- trigonal Mg1 Pb2 Se3 in P-3m1, -2.4% biaxial strain in the (0001) plane: r2SCAN meta-GGA mean atomic volume 26 Å^3/atom
- AgCNS in R3m: DFT-LDA mean atomic volume 20 Å^3/atom [experiment: AgCNS (C2/c): volume 17.71 Å³/atom (diffraction)]
- CdZn4SeTe4 in R3m: HSE06 hybrid DFT mean atomic volume 29 Å^3/atom
- Rb3Al2GaBi3H3 in R3, +3% uniaxial strain along [1-100]: SevenNet-0+D3(BJ) (machine-learned potential) mean atomic volume 29 Å^3/atom
- hexagonal Sc2 Si1 in P-62m: r2SCAN meta-GGA mean atomic volume 20 Å^3/atom
- BaCa4Te5 in C2/m: PBEsol+D3 mean atomic volume 33 Å^3/atom
- Sc3Se2S2 in C2/m: HSE06 hybrid DFT mean atomic volume 21 Å^3/atom
- tetragonal Hf2 Zn1 Zr3 in P4/mmm: PET-OMat-S (machine-learned potential) mean atomic volume 22 Å^3/atom
- RbS3Br in R3m: LAK mean atomic volume 34 Å^3/atom
- ScSi2 in P6/mmm: MACE-MPA-0 (machine-learned potential) mean atomic volume 17 Å^3/atom [experiment: volume 14.97 Å³/atom (diffraction)]
- orthorhombic Ag3 S2 Te2 V1 in Cmm2: PET-MAD-S 1.6 (machine-learned potential) mean atomic volume 30 Å^3/atom
- tetragonal Al5 Co1 Ni4 in P4/mmm: EAM (force field) mean atomic volume 13 Å^3/atom
- rhombohedral La1 Sc1 Se2 in R3m: r2SCAN+SOC mean atomic volume 24 Å^3/atom
- trigonal Ru1 V2 in P-3m1: MACE-MPA-0 (machine-learned potential) mean atomic volume 14 Å^3/atom
- CdPt5P in P4/mmm: r2SCAN+D3(BJ)-ATM mean atomic volume 16 Å^3/atom
- trigonal C3 Si1 Ti1 V1 in P3m1, at 3 GPa: r2SCAN meta-GGA mean atomic volume 11 Å^3/atom
- monoclinic Ca1 O4 Rb2 Th1 in P2/m, +2.4% biaxial strain in the (010) plane: MS1 mean atomic volume 19 Å^3/atom
- hexagonal ordered BCl1.5I1.5 in P-6, at 1 GPa: HSE06+D3 mean atomic volume 33 Å^3/atom
- trigonal C4 Nb1 Si2 Ta1 in P3m1, -3% biaxial strain in the (10-10) plane: HSE12s mean atomic volume 12 Å^3/atom
- rhombohedral As1 Co4 P3 S3 Se1 in R3: HSE06 hybrid DFT mean atomic volume 14 Å^3/atom
- trigonal Hf3 Se8 Sn1 in P-3m1: r2SCAN+D3(BJ) mean atomic volume 26 Å^3/atom
- trigonal C1 Ge1 Si1 in P3m1, -2% uniaxial strain along [0001]: r2SCAN+SOC mean atomic volume 14 Å^3/atom
- tetragonal Cs1 N2 Ta1 in I-42d: DFT (PBEsol) mean atomic volume 21 Å^3/atom
- monoclinic As4 Se5 in P2_1/m, at 6 GPa: rVV10 mean atomic volume 24 Å^3/atom